At the PET-OMat-S+D3(BJ) (machine-learned potential) level, HfSn2S6 in R-3 shows a lowest optical-branch frequency at the BZ center (negative for an imaginary mode) of 38.66 1/cm.

At the HISS level, tetragonal ordered Ga0.8Al0.2N in I-4 shows an aggregate shear-wave velocity V_S of 4.729 km/s and an elastic Debye temperature θ_D of 704.2 K.

At the r2SCAN level, tetragonal LaYCu2 in P4/mmm shows a crystal density of 6.574 g cm⁻³, an average nearest-neighbor distance ⟨d_NN⟩ of 3.020 Å, a lattice constant a of 3.544 Å, a c-axis length of 7.139 Å and an average distance from the Cu site to its 13 nearest neighbors of 3.228 Å.

According to LDA, cubic ZrPtCuAl in F-43m has a DOS within ~0.2 eV of E_F of 0.364 states/eV per atom and a Fermi velocity averaged over the Fermi surface of 3.736 10⁵ m/s.

According to HSE06, In4AsPSb2 in I-4 (+1% uniaxial strain along [001]) has a theoretical direct band gap of 0.515 eV, a total energy per atom referenced to zero strain of 0.504 meV/atom and a σ (uniaxial, tension positive) of 0.454 GPa.

According to PBEsol+SOC, Cu3Au-type Ni3In has a DOS within ~0.2 eV of E_F of 1.073 states/eV per atom, a largest local spin magnetic moment μ_spin of 0.236 μB and a maximum on-site orbital magnetic moment (absolute value) of 0.020 μB.

According to PBEsol, orthorhombic Cu5Ga in Cmmm (-1% biaxial strain in the (001) plane) has a DOS within ~0.2 eV of E_F of 0.310 states/eV per atom, a total energy per atom referenced to zero strain of 1.414 meV/atom and an average in-plane stress (tensile positive) of -1.510 GPa.

At the PBEsol level, tetragonal MnRh2Al3 in P4/mmm shows a lowest optical-branch frequency at the BZ center (negative for an imaginary mode) of 124.0 1/cm.

According to HSE06, tetragonal ordered Sn0.25Ge0.125Si0.625 in P-42m (+4.5% uniaxial strain along [110]) has a theoretical direct band gap of 0.500 eV.

At the optB88-vdW level, HfCdGa2 in P4/mmm shows an enthalpy of formation of -0.23 eV per atom.

According to SG4, orthorhombic BaCaIr2Ge6 in Amm2 (at 12 GPa) has a cell volume per atom of 18.1 Å^3/atom.

According to MACE-MPA-0 (machine-learned potential), C15 LaCo2 has a cell volume per atom of 16.4 Å^3/atom.

At the TASK level, Ge5Si2C in P3m1 shows a DOS within ~0.2 eV of E_F of 0.053 states/eV per atom.

At the r²SCAN+D3(BJ)-ATM level, rhombohedral CdHg2Zn2Te5 in R3m shows a CBM effective mass of 0.04 m0.

At the PBEsol level, ScZn2 in P6/mmm shows a cell volume per atom of 16.6 Å^3/atom.

According to r2SCAN, tetragonal BaLa2O2 in I4/mmm (on the lattice of BaY2O2) has a product of resistivity and electron mean free path along the c direction of 43.35 10⁻¹⁶ Ω m².

According to vdW-DF2, trigonal Hf3PtS3Se5 in P3m1 has a reciprocal of the direction-averaged inverse hole effective mass of 0.300 m0.

According to r2SCAN, Ge3N4 in P31c has a highest Γ-point phonon frequency of the simulation cell of 899.9 1/cm.

At the PBEsol level, B1 ScN (+1.5% biaxial strain in the (110) plane) (remark: without LO-TO splitting) shows a maximum zone-center phonon frequency (no LO-TO splitting) of 298 1/cm. In the lab, ScN (Fm-3m) shows a highest zone-centre phonon of 340.7 cm⁻¹ (film, spectroscopic ellipsometry).

At the PBEsol level, tetragonal Ti3Mo2Rh in P4/mmm shows a bulk modulus B_0 of 196 GPa.

According to WC, TiZrTa2Ge2 in I4mm (remark: doubtful: it includes the strain energy of another functional's geometry) has an enthalpy of formation of -0.58 eV per atom.

At the rev-vdW-DF2 level, ZrTeHBr in R3m shows a theoretical direct band gap of 1.678 eV.

At the HSE12s level, β1-Ni3Si (+2.25% shear strain between [110] and [001]) shows a DOS within ~0.2 eV of E_F of 0.368 states/eV per atom, a Fermi velocity averaged over the Fermi surface of 2.028 10⁵ m/s, a total energy per atom referenced to zero strain of 2.162 meV/atom and a shear component of the stress tensor of 2.967 GPa.

According to PBEsol, tetragonal Cs2MnF5 in P4/mmm has a cell volume per atom of 21.2 Å^3/atom.